We ran r2SCAN+rVV10 on Ga3AlSbP3 (space group Pm) and found that its calculated direct band gap is 0.645 eV.
We ran r2SCAN on AlGaP2 (space group P-4m2) (3 + 3 superlattice) and found that its atomic volume is 20.4 Å³/atom.
When Ba2Mg3In (space group R-3m) is calculated with r2SCAN+SOC, the atomic volume is 32.7 Å³/atom.
We ran r2SCAN on Cs6OPo2 (space group P-3m1) and found that its softest optical mode frequency at q = 0 (negative if unstable) is 24.26 cm^-1, its ε∞ (isotropic average) is 4.298 and its static refractive index n(0) averaged over directions is 2.073.
We ran PBE0 on Sr4GeSeI2 (space group P2/m) and found that its atomic volume is 36.9 Å³/atom.
When ScIr2In (space group Fm-3m) is calculated with r2SCAN, the crystal density is 13.68 g cm⁻³, the average distance from each atom to its closest neighbor is 2.778 Å, the a is 6.416 Å and the Ir-site bond length averaged over the 8 nearest neighbours is 2.778 Å.
When Ti3C2N (space group P-3m1) (+1.6% uniaxial strain along [1-100]) is calculated with SevenNet-l3i5 (machine-learned potential), the energy difference ΔE with respect to the unstrained lattice is 3.138 meV per atom and the uniaxial normal stress (compression negative) is 6.240 GPa.
When BaAg2As4 (space group Fddd) is calculated with PBEsol, the atomic volume is 23.7 Å³/atom.
We ran rev-vdW-DF2 on AgInS2 (silver indium disulfide) (space group Pmn2_1) and found that its atomic volume is 25.4 Å³/atom. As measured, AgInS2 (R-3m) has a volume of 19.76 Å³/atom (diffraction).
We ran r2SCAN+rVV10 on Ag8SF6 (space group R-3) (+0.5% biaxial strain in the (10-10) plane) and found that its atomic volume is 15.6 Å³/atom.
We ran revM06 on KNa2POS3 (space group Cm) (+4.5% biaxial strain in the (001) plane) and found that its calculated direct band gap is 5.967 eV.
We ran r2SCAN on Sr2ZnCd3Sn2Si2 (space group C2) and found that its crystal density is 5.901 g cm⁻³, its average distance from each atom to its closest neighbor is 2.814 Å, its a is 6.589 Å, its cell length b is 11.29 Å, its lattice parameter c is 6.594 Å and its ∠(a, c) of the conventional cell is 90.06 deg.
We ran PBEsol on HfTaGe4 (space group C2/m) and found that its calculated Eg is 0.00 eV.
When V2W2CN (space group I-4m2) is calculated with HSE06, the near-Fermi-level density of states (DOS, window half-width ≈ 0.2 eV) is 0.348 states/eV per atom.
We ran HSE06 on CuIn (space group P63/mmc) (+3% uniaxial strain along [1-100]) and found that its near-Fermi-level density of states (DOS, window half-width ≈ 0.2 eV) is 0.360 states/eV per atom and its mean magnitude of the group velocity on the Fermi surface is 12.39 10⁵ m/s.
When ZrScRh10 (space group C2/m) (-1.5% uniaxial strain along [100]) is calculated with r2SCAN, the longest Zr–neighbour distance in the first coordination sphere is 2.817 Å and the avg. transverse strain εT is 0.542 %.